DFT results

Formula	Symmetry	Case	Method	Calculated band gap [eV]	expt.
Cd₂SeTe	P4̄m2	-	SG4	0.47	-
Mo₄SiC₂P	P6̄m2	-	BEEF-vdW	0.00	-
AgInTe₂O₈	C2/m	with the lattice vectors of AgInSe₂O₈	HSE03	1.52	-
intermetallic ScZrNi₂	P4/mmm	-	DFT-HSE06	0.00	-
yttrium silver zirconium sulfide (YAgZrS₄)	Imma	-	TASK	1.30	-
BaAg₂SnS₂Te₂	C2	-	HISS+SOC	1.83	-
platinum indium antimonide (Pt₃InSb)	P6̄m2	-	DFT-r2SCAN	0.00	-
Ca₄N₂HI	R3̄m	-	optB88-vdW	2.17	-
intermetallic Mo₃Ni₂	C2/m	-	HISS	0.00	-
Bi₂GeO₅	Cmc2₁	under biaxial strain of -0.75% in the (100) plane	HSE12s	3.98	Bi2GeO5 (orthorhombic, Cmc21): optical gap = 3.35 eV (powder, nanostructure, from absorption edge near 370 nm, nanosheet microflowers, UV-vis diffuse reflectance)
1T-PtSe2	P-3m1	+0.5% uniaxial strain along [11-20]	rVV10	0.00	PtSe2 (1T, P-3m1): band gap = 0.62 eV (film, bilayer, scanning tunneling spectroscopy)
calcium niobium vanadium oxide (CaNbVO₆)	Cm	-	GW (G₀W₀@r2SCAN)	4.46	-
intermetallic MgScIrPb	F4̄3m	with the lattice vectors of MgScIrSn	DFT-HSE06	0.65	-
strontium nickel tin nitride (SrNiSnN)	P4/nmm	-	PBEsol+DMFT	0.00	-
barium molybdenum oxide (Ba₃MoO₆)	C2/m	-	DD-RSH-CAM	4.37	-
Mg8Cu2AlZn	P422	-	optB86b-vdW	0.00	-
h-BN	P6₃/mmc	uniaxial [11̄00] strain of +1.5%, laterally clamped	RS-DDH	6.19	unstrained BN (hexagonal, P63/mmc): band gap = 6.4 eV (approximate)
lead oxide (Pb₃O₄)	Pbam	under biaxial strain of +1.5% in the (100) plane	mBJ	1.68	unstrained Pb3O4 (red lead, P42/mbc): band gap = 2.14 eV
SrZrO3	Pnma	+1% biaxial strain in the (001) plane	evGW0@r2SCAN	5.59	-
KAgZn₃S₂O₂	Cm	-	AM05	0.85	-
intermetallic Nb₅Cu	Cmmm	-	DFT-PBEsol	0.00	-
InGaBAlP₄	Pm	-	DFT-HSE06	1.26	-
Cu₂Ga₂Se₃S	C2	at 2 GPa	GW (G₀W₀@HSE06)	1.65	CuGaS0.5Se1.5 (alloy, I-42d) at ambient pressure: band gap = 1.87 eV (experimental value quoted from Samanta)
PtV2Si2	P4/mbm	on the lattice of PtNi2Si2	WC	0.00	-
Mg₂GeS₄	I4̄2m	-	vdW-DF-cx	2.88	-
Bi2Br4ICl	Cm	-	DFT (LDA)	2.45	-
Na₃HF₂	P3̄m1	-	DFT-HSE06	4.81	-
wurtzite-derived Mg₂SbN₃	-	uniaxial [001] strain of -1.6%	LAK	2.29	-
intermetallic YCuSn	P6₃mc	-	WC	0.00	-
AgAlSiSe₄	I4̄	uniaxial [001] strain of +2%	PBEsol+D3(BJ)	1.70	-
SrRuP	P4/nmm	-2.4% biaxial strain in the (001) plane, other dimensions held	DFT-HSE06	0.00	-
Cu2ZnTiS4	I-42m	-	DFT-HSE06	1.64	-